Mg(NH2)Br in C2221
functional: HSE06
calculated Eg: 5.3 eV

Mg₂In₂Se₅ (magnesium indium selenide) in P1
functional: r²SCAN+rVV10
volume: 28 Å^3/atom

calcite-type FeBO3 in R-3c, element: Fe
functional: PBEsol+U+V (U and V by linear response)
highest PBEsol+U+V on-site magnetic moment: 3.99 μ_B

Rb₁₃O₇ (rubidium oxide) in Imm2
functional: r2SCAN
volume: 27 Å^3/atom

filled skutterudite Os₄BaAs₁₂
functional: r2SCAN
magnetic moment: 0.0 Bohr magnetons per atom

KNaMgTe₂ (potassium sodium magnesium telluride) in Pbcm
functional: PBE
calculated density: 3.21 g/cm³
formation energy ΔEcp relative to the most competing phases: 6 meV atom⁻¹
cohesive energy: 2.64 eV per atom

Li2NiCoO4 in C2/m
functional: r²SCAN+U
E_f: -1.6 eV per atom

MnOCl2 in Immm
functional: r²SCAN+rVV10
calculated density: 3.47 g/cm³
formation energy ΔEcp relative to the most competing phases: 170 meV atom⁻¹
cohesive energy: 3.58 eV per atom

tetragonal Mo2B in I4/mcm, no spin
functional: r2SCAN
E_f: -0.3 eV per atom
observed: Mo2B (I4/mcm): formation enthalpy -25.5 kcal/mol (298 K)

Ba2PdBr2 in P-3m1
functional: optB86b-vdW
volume: 36 Å^3/atom

MoBP in P63mc, no spin
functional: r2SCAN
volume: 12 Å^3/atom

TiGeO4 in Cmmm
functional: r2SCAN
calculated Eg: 1.7 eV

Cs₂BaPbF₆ (cesium barium lead fluoride) in R3
functional: r2SCAN
magnetic moment: 0.0 Bohr magnetons per atom

CuBr (copper bromide) in P6₃/mmc
functional: HSE06
calculated Eg: 2.1 eV
observed: CuBr (F-43m): band gap 3.08 eV (direct)

intermetallic LiTi₄MnBi₂ in I4/mcm
functional: PET-OMat, harmonic, on a structure that the potential relaxed and DFT didn't
minimum optical mode frequency at Γ from a machine-learning force field (MLFF, imaginary modes negative): -61 1/cm
ω_max(Γ) (MLIP, no LO-TO splitting): 469 1/cm
lowest phonon frequency at cell-doubling wavevectors from a machine-learning potential (negative if imaginary): -62 1/cm
imaginary soft-mode frequency from an ML potential (most negative value, 0 if none): -62 1/cm
phonon ω_max (MLIP): 470 1/cm

Ca₄Co₃H₁₂ (calcium cobalt hydride) in Im3̄m
functional: r2SCAN
volume: 9 Å^3/atom

PbCuO2Br in Cmmm
functional: r²SCANh
calculated smallest direct gap: 0.81 eV
calculated density: 6.55 g/cm³
formation energy ΔEcp relative to the most competing phases: 62 meV atom⁻¹

MgCd₂As₂ (magnesium cadmium arsenide) in P3̄m1
functional: HSE06
calculated smallest direct gap: 0.57 eV
calculated density: 5.92 g/cm³

OsIrB₂ (osmium iridium boride) in P6̄m2
functional: r2SCAN
magnetic moment: 0.0 Bohr magnetons per atom

Lu₂MgSe₄ (lutetium magnesium selenide) in Cmmm
functional: HSE06
calculated Eg: 1.0 eV

Al₂ZnO₄ spinel
functional: HSE06
magnetic moment: 0.0 Bohr magnetons per atom

TlMnTe₂ (thallium manganese telluride) in P3̄m1
functional: r2SCAN
volume: 29 Å^3/atom

intermetallic Mn₃Fe₄Pt₆Al₇ in P4mm
functional: r2SCAN
largest site-resolved magnetic moment: 4.06 μ_B
saturation magnetisation μ_0M_s: 0.19 T
absolute spin polarisation at the Fermi level: 9 %
lowest energy among non-FM spin configurations, referenced to FM: -68 meV per magnetic atom

U₂Co₃Si (uranium cobalt silicide) in P6₃/mmc
functional: r2SCAN
bulk modulus: 185 GPa

SrSnP (strontium tin phosphide) in P4/nmm
functional: PBE
calculated density: 4.52 g/cm³
formation energy ΔEcp relative to the most competing phases: -38 meV atom⁻¹
cohesive energy: 3.52 eV per atom
electronic DOS g(EF): 0.29 per eV per atom

AgBi₂CuSe₄ (silver bismuth copper selenide) in Imma
functional: r2SCAN
magnetic moment: 0.0 Bohr magnetons per atom

ideal beta-cristobalite SiO₂
functional: r2SCAN
volume: 17 Å^3/atom
observed: volume 15.04 Å³/atom (diffraction)

Na2Ti2TeO8 in C2/m, temperature: 300
functional: Boltzmann equation in PET-MAD, on a structure that the potential relaxed and DFT didn't
mean phonon thermal conductivity κph at 300 K from the Peierls-Boltzmann equation with a learned interatomic potential: 4.26 W/(m K)
phonon thermal conductivity in the direction of highest conductivity at 300 K from Boltzmann transport calculations with an ML potential: 6.39 W/(m K)
MLIP-BTE phonon thermal conductivity at 300 K, minimised over all directions: 1.90 W/(m K)
lattice thermal conductivity anisotropy ratio κ_max/κ_min at 300 K (BTE, machine-learned potential): 3.37
directionally averaged lattice thermal conductivity κL of the isotopically pure crystal at 300 K from the phonon BTE with an ML potential: 4.28 W/(m K)
average fractional linewidth Γ/ω at T = 300 K from the phonon BTE with an ML potential: 3.0 %

Cs₂OsCl₆ (cesium osmium chloride) in Fm3̄m
functional: r²SCAN+rVV10
magnetic moment: 0.2 Bohr magnetons per atom

Li2V2O5 in C2/m
functional: r2SCAN
E_f: -2.5 eV per atom

ScGd₂H₃S₃ in P6̄m2
functional: r2SCAN
largest site-resolved magnetic moment: 6.81 μ_B
saturation magnetisation μ_0M_s: 0.00 T
lowest energy among non-FM spin configurations, referenced to FM: -3 meV per magnetic atom

AgRbSiP₂ in Cccm
functional: r2SCAN
volume: 26 Å^3/atom